Crystal & Symmetry & System & Method & Remark & Result & experiment \\
\hline
BaSc₂Sn₃ & Pmma & - & r2SCAN & - & calculated band gap 0.00 eV & - \\
NiCoV₂O₇ & Cc & - & r²SCAN+U & - & bulk modulus 83 GPa & - \\
Fr₂Nd₂MgCdPo₆ & P3m1 & - & HSE06 & 4f levels left out & calculated least direct gap 1.14 eV & - \\
Y9ScB14O3 & P3m1 & - & r2SCAN & - & shear modulus 144 GPa; Young's modulus 334 GPa & - \\
ThTe & Fm-3m & - & r²SCAN+rVV10 & - & volume 31.2 Å³/atom & ThTe (Pm-3m): volume 28.27 Å³/atom (diffraction) \\
K5NaHg3PbSn2 & Ama2 & - & r²SCAN+rVV10 & - & volume 35.4 Å³/atom & - \\
Rb₄Ti₂NH₂OF₁₅ & P1 & - & r2SCAN & - & formation energy -2.86 eV/atom & - \\
Gd6WO12 & R-3 & - & r2SCAN & - & largest atomic moment 6.83 μB; magnetisation 0.00 T; lead of parallel spins over the best other order -5 meV per magnetic atom & - \\
Ba3YN3 & R3m & - & r2SCAN & the magnetic order is undecided & net magnetic moment 0.02 μB/atom & - \\
WCo₂B & Pnma & - & a learned potential, on a structure that the potential relaxed and DFT didn't & - & volume by a learned potential, on a structure that it relaxed and DFT didn't 10.16 Å³ per atom; formation energy by a learned potential, on a structure that it relaxed and DFT didn't -0.203 eV per atom; energy above rivals by a learned potential, on a structure that it relaxed and DFT didn't 81 meV per atom & - \\
LiGe₂P₃ & Cmc2₁ & - & HSE06 & - & calculated band gap 1.71 eV & - \\
Fe₁₀O₁₃(OH)₂Br₂ & C2 & - & r²SCAN+U+rVV10 & - & calculated band gap 2.24 eV & - \\
Sr4Ru2WO12 & R-3 & - & HSE06 & - & calculated least direct gap 2.68 eV & - \\
Cu2TiO4 & C2/m & - & r²SCAN+U & - & volume 10.9 Å³/atom & - \\
LiGeTe₂ & P2/m & - & r²SCAN+rVV10 & - & formation energy -0.47 eV/atom & - \\
La2CoIrO6 & P21/c & - & r²SCAN+U & - & bulk modulus 170 GPa & - \\
Nb₄V₃Mn₁₁(112) surface & P4/mmm & - & r2SCAN & - & work function 4.15 eV & - \\
Ni₃AuS₄ & R3̄m & double counting: fixed, bands: pbesol, kelvin: 600 & PBEsol+DMFT at 600 K with a fixed double counting & - & magnetic ions' share of the states at the poorer edge of the gap by DMFT, taken as 0 if there is no gap or a wide band sets it 0.00 % & - \\
Hf₂Nb₂Mn₆GaAl(101̄3) surface & P3̄m1 & - & r2SCAN & - & surface energy 2.20 J/m2 & - \\
TaRh₂ & Pnma & - & r2SCAN & - & net magnetic moment 0.00 μB/atom & - \\
Fe5SiB2 & I4/mcm & u: 7.1, double counting: fixed, bands: r2scan, kelvin: 600 & r²SCAN+DMFT at 600 K with U = 7.1 eV and a fixed double counting & - & magnetic ions' share of the states at the poorer edge of the gap by DMFT, taken as 0 if there is no gap or a wide band sets it 0.00 % & - \\
HfSn₂O₆ & Pmn2₁ & - & r²SCAN+rVV10 & - & formation energy -2.57 eV/atom & - \\
NiCr₂S₄ & C2/m & - & r2SCAN & - & volume 16.1 Å³/atom & - \\
BaIn2BiSb & P2/m & - & r²SCAN+rVV10 & - & shear modulus 21 GPa; Young's modulus 53 GPa & - \\